DFT results

Formula, Symmetry, Theory, Remark, Magnetization M [Bohr magnetons per atom], lab value
Cu2W4O11Te2, Cmcm, r2SCAN, -, 0.00, -
Ba8Y4CuW3O24, I4/mmm, r2SCAN+U, -, 0.00, -
indium(III) antimonide, R-3m, r2SCAN+rVV10, -, 0.00, -
TaS2, P63mc, r2SCAN+rVV10, -, 0.00, -
ScSiTe3, R-3, HSE06+D3, -, 0.00, -
TiVP4, Cm, r2SCAN, -, 0.00, -
hexaindium heptasulfide, P21/m, r2SCAN, -, 0.00, -
GdPaO4, Pmmn, r2SCAN, -, 0.00, -
Ta2MoTe6, C2/m, r2SCAN+D4, -, 0.00, -
LiNbO3-type nickel titanium oxide, -, HSE06, -, 0.00, "NiTiO3 (R-3): saturation moment per atom = 0.446 μB (in a saturating field, 1.5 K, pulsed-field magnetisation)"
Ti4C3As, P63/mmc, PBEsol, -, 0.00, -
K3Au, Pnma, r2SCAN+rVV10, -, 0.00, -
nickel(II) stannate, R32, HSE06, -, 0.00, -
Pd5PbSb, I4/mmm, LDA, -, 0.00, -
Ru14B9, P-6, r2SCAN, -, 0.00, -
LaCu4Al, Cmmm, r2SCAN, -, 0.00, -
Ti2GeSeS4, P21/m, HSE06, -, 0.00, -
Pd11Au2Hg2InSb2, Cmmm, r2SCAN, -, 0.00, -
NiIn, C2/m, r2SCAN, -, 0.00, -
alpha-manganese(IV) oxide, -, r2SCAN+U, -, 0.00, -
LiZnVO4, R3, r2SCAN, -, 0.00, -
Na3MgP2O6N, C2221, r2SCAN+rVV10, -, 0.00, -
Y2GaIrW2O12, P21, r2SCAN, -, 0.00, -
ZrTaS4, P2/m, r2SCAN+D4, -, 0.00, -
LaGeSe3, R-3, HSE06+D3, -, 0.00, -
Nd3BeAlS7, P63mc, r2SCAN, 4f moments left out, 0.00, -
RhTa7Nb7TcO40, Cm, r2SCANh, -, 0.00, -
Ba3Si2O7, R-3c, r2SCAN, -, 0.00, -
Y3Ni11, Fm-3m, r2SCAN, -, 0.20, -
HfRuTe, F-43m, r2SCAN+rVV10, -, 0.00, -
Mg3Se2S, P63/mmc, HSE06, -, 0.00, -
NaLiBa2B12Se2, C2/m, r2SCAN, -, 0.00, -